First-principles data

At the SCAN+rVV10 level, Sr2NiAuN (space group P4/mmm) shows an average volume per atom of 20.4 Å3/atom.
At the r2SCAN level, Ag2ZnSiSeS3 (space group P1, No. 1) shows an average volume per atom of 21.5 Å3/atom.
At the PET-OMAD-S (machine-learned potential) level, chalcopyrite AgTlSe2 (space group I-42d, No. 122) ((100) plane strained biaxially by -0.75%) shows an average volume per atom of 28.3 Å3/atom. Measurements on unstrained AgTlSe2 (P-31m) find a volume of 28.01 Å³/atom (diffraction).
At the PET-OMat-S (machine-learned potential) level, HfAgCu (space group P4/nmm) shows an average volume per atom of 17.0 Å3/atom.
According to PBEsol+D3(BJ), α-oxygen (O) (at a pressure of 4.5 GPa) has an average volume per atom of 12.4 Å3/atom.
According to r2SCAN, KAlSi (space group P-6m2, No. 187) (remark: doubtful: two programs disagree under PBEsol) has an average volume per atom of 28.4 Å3/atom.
At the PET-MAD-S 1.6 (machine-learned potential) level, orthorhombic zirconium(IV) molybdate (+2% axial strain in the [001] direction) shows an average volume per atom of 18.2 Å3/atom. Experiment gives unstrained ZrMo2O8 (Pmn21) a volume of 17.87 Å³/atom (diffraction).
According to vdW-DF-cx, Ti3Sn (space group Pm-3m, No. 221) (+0.5% axial strain in the [111] direction) has an average volume per atom of 17.5 Å3/atom.
According to PBEsol, Mo2PdIr5 (space group Amm2, No. 38) has an average volume per atom of 14.3 Å3/atom.
According to MACE-MPA-0 (machine-learned potential), In2O3 (space group C2/m) has an average volume per atom of 13.7 Å3/atom. As measured, In2O3 (R-3c) has a volume of 12.61 Å³/atom (diffraction).
According to PBEsol, Cs2CaH2F2 (space group I4/mmm, No. 139) (at a pressure of 4 GPa) has an average volume per atom of 19.5 Å3/atom.
According to PBEsol, Hf3TaCN3 (space group P4/mmm) has an average volume per atom of 11.3 Å3/atom.
At the PBEsol level, V3Mo5 (space group P4/mmm, No. 123) shows an average volume per atom of 14.3 Å3/atom.
According to r2SCAN, Mg6SSe2Te3 (space group Pm) has an average volume per atom of 29.1 Å3/atom.
At the GFN1-xTB (tight binding) level, cubic diamond (carbon) ((110) plane strained biaxially by +1.5%) shows an average volume per atom of 5.7 Å3/atom. In the lab, unstrained C (Fd-3m) shows a volume of 5.67 Å³/atom (diffraction).
According to HSE06, Co2Fe3 (space group C2/m) (-2.4% biaxial strain in the (001) plane) has an average volume per atom of 11.8 Å3/atom.